We ran r²SCAN on Ni2AsO6 in P312 and found that its largest atomic moment is 1.77 μB, its magnetisation is 0.42 T, its size of the spin polarisation at Fermi level is 99 % and its lead of parallel spins over the best other order is 41 meV per magnetic atom. We ran r²SCAN on CuOsCoTi3 in P3m1 and found that its largest atomic moment is 1.52 μB, its magnetisation is 0.08 T, its size of the spin polarisation at Fermi level is 42 % and its lead of parallel spins over the best other order is 15 meV per magnetic atom. We ran r²SCAN on ThIn in Pm-3m and found that its largest atomic moment is 0.32 μB, its magnetisation is 0.13 T, its size of the spin polarisation at Fermi level is 39 % and its lead of parallel spins over the best other order is 23.4 meV per magnetic atom. When WRuLiO6 in R3 is calculated with r²SCAN, the largest atomic moment is 1.36 μB, the magnetisation is 0.00 T and the lead of parallel spins over the best other order is -91.1 meV per magnetic atom. We ran r²SCAN on CuWO4 in P21 and found that its largest atomic moment is 0.67 μB, its magnetisation is 0.00 T and its lead of parallel spins over the best other order is -2 meV per magnetic atom. In the lab, CuWO4 (P-1) shows an ordered moment of 0.67 μB (for Cu). When Ni6FeMgC in F-43m is calculated with r²SCAN, the largest atomic moment is 3.44 μB, the magnetisation is 0.66 T, the size of the spin polarisation at Fermi level is 5 % and the lead of parallel spins over the best other order is 7 meV per magnetic atom. When MnMg3S4 in Cmmm is calculated with r²SCAN, the largest atomic moment is 4.38 μB, the magnetisation is 0.00 T and the lead of parallel spins over the best other order is -17 meV per magnetic atom. When CrFe3O6 in R32 is calculated with r²SCAN+U, the largest atomic moment is 3.91 μB, the magnetisation is 0.00 T and the lead of parallel spins over the best other order is -190 meV per magnetic atom. When Ni2La2O5 in I4/mmm is calculated with r²SCAN, the largest atomic moment is 1.04 μB, the magnetisation is 0.00 T, the size of the spin polarisation at Fermi level is 0.0 % and the lead of parallel spins over the best other order is -64 meV per magnetic atom. We ran r²SCAN on FeAgF4 in R-3 and found that its largest atomic moment is 3.99 μB, its magnetisation is 0.00 T and its lead of parallel spins over the best other order is -124 meV per magnetic atom. We ran r²SCAN+U on LiMn3O5B in Pm and found that its largest atomic moment is 3.96 μB, its magnetisation is 0.00 T and its lead of parallel spins over the best other order is -116 meV per magnetic atom. When NiCo2FeZr2Si4 in P-4m2 is calculated with r²SCAN, the largest atomic moment is 1.64 μB, the magnetisation is 0.00 T, the size of the spin polarisation at Fermi level is 0.0 % and the lead of parallel spins over the best other order is -25 meV per magnetic atom.